KB6 in Pm-3m by optB86b-vdW → a-axis lattice constant 4.213 Å [measured: a = 4.232 Å]
SrCu$_2$O$_2$ in I4$_1$/amd, no. 141 by r2SCAN → cohesive energy E$_{coh}$ 4.58 eV per atom
fluorite-type strontium dichloride in Fm-3m, no. 225 by HSE06 → static dielectric constant ε$_0$ 8 [measured: static permittivity = 9.19 (298 K)]
fcc caesium by r2SCAN → a-axis lattice constant 7.917 Å
rock-salt YbSe in Fm-3m by LDA → mean atomic volume 23 Å³ per atom [measured: volume = 26.09 Å³/atom (diffraction)]
LuAu$_2$ in I4/mmm, no. 139 by B3LYP → a-axis lattice constant 3.732 Å, lattice parameter c 9.082 Å [measured: a = 3.623, c = 8.875 Å (MoSi2 type)]
chromium monoarsenide in Pnma, no. 62 by B3LYP → mean atomic volume 18 Å³ per atom [measured: volume = 15.57 Å³/atom (diffraction)]
Bi2Ge3O9 in P63/m by PBE+D3 → a-axis lattice constant 7.009 Å, lattice parameter c 10.005 Å [measured: a = 7.006, c = 9.786 Å (diffraction)]
elpasolite caesium sodium bismuth chloride by r2SCANh → mean atomic volume 32 Å³ per atom [measured: volume = 31.87 Å³/atom (298 K, diffraction)]
orthoferrite YFO by r2SCAN+U → formation energy from the elements -2.9 eV per atom
vanadium aluminium carbide MAX phase in P6$_3$/mmc, no. 194 by RPBE (remark: without LO-TO splitting) → ω$_{max}$(Γ) 682 cm^-1
LiSrAl3N4 in P-1 by PBE → formation energy from the elements -1.1 eV per atom